Simulation summary

## Ir$_{6}$Pd$_{2}$B$_{8}$Br$_{3}$ [P$\bar{1}$, #2]
r2SCAN results
volume: 19 Å³/atom

## NiCu3Ga [Cm]
r2SCAN results
volume: 12 Å³/atom

## LiPt$_{2}$Al intermetallic [Fm$\bar{3}$m, #225]
r2SCAN results
volume: 13 Å³/atom

## Zr$_{7}$W$_{2}$Ge$_{2}$C$_{8}$ [P6$_{3}$/mmc, #194]
LDA results
volume: 13 Å³/atom

## lithium zirconium nickel nitride LiZr$_{3}$Ni$_{2}$N [Fd$\bar{3}$m, #227]
PBEsol results
volume: 14 Å³/atom

## Ac2MgO4 [I4/mmm]
r2SCAN results
volume: 15 Å³/atom

## hafnium platinum indium antimonide Hf$_{3}$Pt$_{3}$In$_{2}$Sb [Imm2, #44]
r2SCAN results
volume: 21 Å³/atom

## ordered Ga$_{1.5}$Al$_{0.5}$O$_{3}$ [Pna2$_{1}$, #33]
r2SCAN+rVV10 results
volume: 10 Å³/atom

## Ti2V4O13 [C2/m]
r2SCAN results
volume: 12 Å³/atom

## K2Ca(HF2)4 [P4/nnc]
r2SCAN results
volume: 12 Å³/atom

## lithium lead gallium fluoride LiPbGaF$_{6}$ [P$\bar{3}$1c, #163]
r2SCAN results
volume: 14 Å³/atom

## molybdenum chromium carbide MoCr$_{2}$C$_{2}$ [Cmcm, #63]
r2SCAN results
volume: 10 Å³/atom

## iron boride Fe$_{3}$B$_{2}$ [P4/mbm, #127]
r2SCAN results
volume: 9 Å³/atom

## YAl$_{12}$ intermetallic [P6$_{3}$/m, #176]
r2SCAN results
volume: 17 Å³/atom

## lithium thorium tin arsenide Li$_{3}$ThSnAs$_{3}$ [R$\bar{3}$m, #166]
HSEsol results
volume: 21 Å³/atom

## sodium beryllium aluminum telluride NaBeAlTe$_{3}$ [Cc, #9]
r2SCAN+rVV10 results
volume: 29 Å³/atom

## Ta$_{3}$In intermetallic [P4/nmm, #129]
r2SCAN results
volume: 19 Å³/atom

## barium niobium vanadium oxide Ba$_{3}$Nb$_{32}$VO$_{56}$ [Pm, #6]
r2SCAN results
volume: 13 Å³/atom

## strontium bismuth oxide Sr$_{2}$BiO$_{4}$ [Pbam, #55]
r2SCAN+rVV10 results
volume: 16 Å³/atom

## dysprosium nickel silicide Dy$_{2}$NiSi$_{6}$ [Cmce, #64]
r2SCAN results
volume: 17 Å³/atom

## RuZn3 [P63/mmc]
r2SCAN results
volume: 13 Å³/atom
measured: RuZn3 (I4/mmm): volume 13.80 Å³/atom (293 K, diffraction)

## magnesium zinc oxide MgZn$_{5}$O$_{6}$ [Cm, #8]
r2SCAN results
volume: 12 Å³/atom

## lutetium niobium carbide Lu$_{6}$Nb$_{3}$C$_{8}$ [P$\bar{3}$1m, #162]
r2SCAN results
volume: 14 Å³/atom

## TiNi$_{2}$Pt intermetallic [Cmcm, #63]
r2SCAN results
volume: 13 Å³/atom

## rubidium tungsten oxide Rb$_{3}$W$_{2}$O$_{8}$ [P$\bar{1}$, #2]
r2SCAN results
volume: 18 Å³/atom

## rubidium molybdenum oxide Rb$_{3}$Mo$_{2}$O$_{8}$ [C2/c, #15]
r2SCAN+U results
volume: 20 Å³/atom

## Mn5Ge3B [P63/mcm]
r2SCAN results
volume: 12 Å³/atom

## strontium calcium lead oxide SrCaPb$_{2}$O$_{6}$ [Pmn2$_{1}$, #31]
r2SCAN results
volume: 14 Å³/atom

## hafnium tin oxide HfSn$_{2}$O$_{6}$ [Pmn2$_{1}$, #31]
HSE06 results
volume: 12 Å³/atom

## Lu2Te3 [R-3m]
r2SCAN results
volume: 34 Å³/atom

## thallium titanium oxide Tl$_{2}$TiO$_{3}$ [Pnma, #62]
r2SCAN results
volume: 19 Å³/atom

## Cs2HfO3 [Pnma]
r2SCAN+rVV10 results
volume: 25 Å³/atom